- SnPd2Au2Sb (Pmm2): MACE-MPA-0 (machine-learned potential) (remark: doubtful: it relaxed to a cell whose proportions differ from the given one's by over 8%) mean atomic volume 22.1 Å³/atom
- FeB (Pnma): PET-OMat-S (machine-learned potential) mean atomic volume 8.0 Å³/atom; vs observed: volume 8.23 Å³/atom (300 K, diffraction)
- GeSi3O8 (C2/m), under biaxial strain of -1.6% in the (001) plane: DFT (PBEsol) mean atomic volume 8.1 Å³/atom
- PbCsIBr2 (P4/mmm): r2SCAN+D3(BJ) mean atomic volume 44.2 Å³/atom
- Pd3Rb2Se4 (Fddd), uniaxial [010] strain of +2%: DFT (PBEsol) mean atomic volume 26.5 Å³/atom
- Na2O (Pn-3m): WC mean atomic volume 20.8 Å³/atom; vs observed: Na2O (Fm-3m): volume 14.25 Å³/atom (diffraction)
- TaNbC2 (P-6): DFT (PBEsol) mean atomic volume 11.9 Å³/atom
- Ga2AlP2Sb (Imm2): DFT-LDA mean atomic volume 22.3 Å³/atom
- InSbS4 (Cmmm): PET-OMAD-S (machine-learned potential) mean atomic volume 23.5 Å³/atom
- WS3 (P4/mbm): DFT (PBEsol) mean atomic volume 31.5 Å³/atom
- zinc-blende HfC: DFT (PBEsol) mean atomic volume 15.6 Å³/atom
- Al4N3P (P-43m): DFT (PBEsol) mean atomic volume 12.6 Å³/atom
- rock-salt PbSe (Fm-3m), -1.6% uniaxial strain along [110]: DFT-LDA mean atomic volume 26.9 Å³/atom; vs observed: unstrained PbSe (Fm-3m): volume 28.67 Å³/atom (298 K, diffraction)
- AlZnEuP2 (P21/m), uniaxial [010] strain of +1.5%: DFT (PBE) mean atomic volume 20.0 Å³/atom
- PtRh (R-3m), under biaxial strain of -0.8% in the (0001) plane: r2SCAN meta-GGA mean atomic volume 14.4 Å³/atom
- TlSbPBr (R3m), under biaxial strain of +0.8% in the (0001) plane: DFT (PBEsol) mean atomic volume 27.6 Å³/atom
- Na6CSe (R-3m): DFT (PBEsol) mean atomic volume 26.8 Å³/atom
- MoWSTe3 (P3m1): rev-vdW-DF2 mean atomic volume 23.3 Å³/atom
- CaBaNI (Pmm2), 2 GPa: DFT (PBE) mean atomic volume 33.0 Å³/atom
- Zn6STe5 (Cm): PET-MAD-S 1.6+D3(BJ) (machine-learned potential) mean atomic volume 26.4 Å³/atom
- Ni9Mg2O13 (C2/m): PBE+U mean atomic volume 9.5 Å³/atom
- ZnCo2As (Fm-3m): MACE-MPA-0 (machine-learned potential) mean atomic volume 12.2 Å³/atom
- Y2Sc3Al2N7 (Imm2): PET-MAD-S 1.6+D3(BJ) (machine-learned potential) mean atomic volume 11.4 Å³/atom
- orthorhombic PtGe, under biaxial strain of -0.8% in the (001) plane: DFT (PBEsol) mean atomic volume 16.1 Å³/atom; vs observed: unstrained PtGe (Pnma): volume 16.14 Å³/atom (diffraction)